Simulation summary

Q: What does r²SCAN give for Al4P2AsSb (P-42m)?
A: The bulk elastic modulus is 76 GPa.

Task: estimate the r²SCAN result for Hf2VPd2 (I4/mmm).
Answer: electronic density of states near the Fermi level (within about 0.4 eV) 0.460 states/eV per atom, spin polarization ratio near the Fermi energy -11.79 %, highest Γ-point phonon frequency of the simulation cell 242.5 cm-1 and highest spin moment of any atom 2.316 μ_B

Task: estimate the GGA-PBEsol result for Al4N3As (#156) (under 3 GPa).
Answer: electronic density of states near the Fermi level (within about 0.2 eV) 0.168 states/eV per atom

Q: What does rVV10 give for Hf2ZrS4Te2 (#156)?
A: The electronic density of states near the Fermi level (within about 0.2 eV) is 0.270 states/eV per atom.

Q: What does PET-MAD-S 1.6 (machine-learned potential) give for In2AlGaTe2Se2 (#1)?
A: The Hill-averaged shear modulus GH is 11.82 GPa, the Young's modulus E in the Hill approximation is 29.81 GPa, the highest Γ-point phonon frequency of the simulation cell is 379.0 cm-1, the E_mix (ref. In2AlGaSe4 and In2AlGaTe4, both Cm) is 5.309 meV atom⁻¹, the ν (Hill average) is 0.261 and the longitudinal wave speed cL in a polycrystal is 2.674 km/s.

Task: estimate the MACE-MPA-0+D3(BJ) (machine-learned potential) result for Pb2Ga2O5 (#46).
Answer: Debye temperature ΘD from the average sound velocity 298.6 K

Q: What does rVV10 give for Sc2Se3 (scandium sesquiselenide) (#62)?
A: The Debye temperature ΘD from the average sound velocity is 315.5 K.

Task: estimate the r²SCAN result for MgS2 (#205).
Answer: calculated Eg^dir 2.963 eV

Task: estimate the BLYP result for β-niobium subnitride (#162) (remark: doubtful: it includes the strain energy of another functional's geometry).
Answer: heat of formation -0.84 eV/atom
When it is measured, the formation enthalpy is -255.6 kJ/mol (298.15 K, combustion bomb calorimetry).

Task: estimate the HSE06 result for RbNaZnO2 (C2/c) (on the lattice of KNaZnO2) (remark: without LO-TO splitting).
Answer: highest optical phonon frequency at Γ 539 cm-1

Task: estimate the HLE17 result for Ta2VC (#194).
Answer: electronic density of states near the Fermi level (within about 0.2 eV) 1.128 states/eV per atom

Task: estimate the LDA result for Pb3Cl3IBr2 (R3).
Answer: bulk elastic modulus 22 GPa